crystal	symmetry	case	functional	remark	result	experiment
Sr<sub>2</sub>GaIrO<sub>6</sub>	C2/m	-	r²SCAN	the magnetic order is undecided	largest atomic moment 0.81 μB; magnetisation 0.20 T; size of the spin polarisation at Fermi level 100 %; lead of parallel spins over the best other order 0.0 meV per magnetic atom	-
ordered AgCd<sub>0.125</sub>Zn<sub>1.875</sub>GaS<sub>4</sub>	I-4	-	r²SCANh	-	calculated band gap 2.65 eV	-
Ti<sub>6</sub>CN<sub>2</sub>	P4<sub>2</sub>/mnm	(101) surface	r²SCAN	-	work function 3.14 eV	-
Nb<sub>5</sub>Si<sub>3</sub>B	P6<sub>3</sub>/mcm	-	r²SCAN	-	net magnetic moment 0.00 μB/atom	-
DyHf<sub>4</sub>N<sub>6</sub>	Cmcm	-	r²SCAN	-	shear modulus 141 GPa; Young's modulus 352 GPa	-
Cu(NH3)2(C2N3)2	P21/c	-	rev-vdW-DF2	-	volume 11.2 Å³/atom	volume = 11.93 Å³/atom (298 K, diffraction)
MoIn<sub>31</sub>P<sub>32</sub>	P-43m	-	r²SCAN+rVV10	-	density 4.76 g/cm³; energy above competing phases 44 meV/atom; cohesive energy 3.47 eV/atom	-
Pt<sub>3</sub>Te<sub>8</sub>	R-3	(10-10) surface	RPBE	-	adsorption energy of H by RPBE 0.04 eV; adsorption energy of O by RPBE 1.59 eV; adsorption energy of H less that of O by RPBE -1.55 eV	-
CrGe<sub>15</sub>Te<sub>8</sub>Se<sub>8</sub>	P1	-	r²SCANh	-	density 5.64 g/cm³; energy above competing phases 108 meV/atom	-
thiospinel MnSc<sub>2</sub>S<sub>4</sub>	-	-	r²SCAN	-	energy of the cheapest swap of two unlike atoms 1.09 eV	-
La<sub>5</sub>Ta<sub>2</sub>O<sub>12</sub>	C2/m	-	r²SCAN	-	largest atomic moment 0.16 μB; magnetisation 0.00 T; lead of parallel spins over the best other order -9 meV per magnetic atom	-
tetragonal Tl2MgSiTe4	I-42m, no. 121	-	G0W0 with spin-orbit coupling	-	calculated band gap 1.31 eV	-
perovskite terbium manganite	-	-	r²SCAN	-	bulk modulus 174 GPa	bulk modulus = 188 GPa (orthorhombic, 298 K, Birch-Murnaghan fit, K0' free, high-pressure synchrotron XRD)
Zr<sub>4</sub>InN<sub>2</sub>	Cmcm	(130) surface	r²SCAN	-	surface energy 1.51 J/m2	-
CaAl2Si2-type BaCd<sub>2</sub>As<sub>2</sub>	-	(20-21) surface	r²SCAN	-	surface energy 0.52 J/m2	-
Zr<sub>3</sub>Mn<sub>4</sub>Si<sub>4</sub>	Immm	-	r²SCAN	-	calculated band gap 0.00 eV	-
Zr<sub>7</sub>Al<sub>3</sub>C<sub>9</sub>	P6<sub>3</sub>/mmc	no spin	r²SCAN	-	formation energy -0.82 eV/atom	-
strontium scandate (SrSc<sub>2</sub>O<sub>4</sub>)	Pnma	(001) surface	PBEsol	-	ionization energy 5.30 eV	-
tetragonal ErFe8Al4	I4/mmm, no. 139	-	r²SCAN	-	formation energy -0.18 eV/atom	-
Ti3FeNi12	P-6m2	-	r²SCAN	-	mean energy of a set of vacancies 1.88 eV	-
Nd<sub>2</sub>CuSnO<sub>6</sub>	P2<sub>1</sub>/m	-	r²SCAN	-	mass that the first step gives off as O2 1.4 %	-
ordered LiTa<sub>0.125</sub>Nb<sub>0.875</sub>O<sub>3</sub>	R3	oxygen-site nitrogen	r²SCAN, against HSE06's band edges	-	defect's classical barrier to capture 0.94 eV; peak energy of the acceptor's emission 1.99 eV	-
monoclinic Ga2S3	Cc	(130) surface	r²SCAN	-	surface energy 0.55 J/m2	-
Si<sub>2</sub>Se	Cmcm	-	r²SCAN+D4	-	net magnetic moment 0.00 μB/atom	-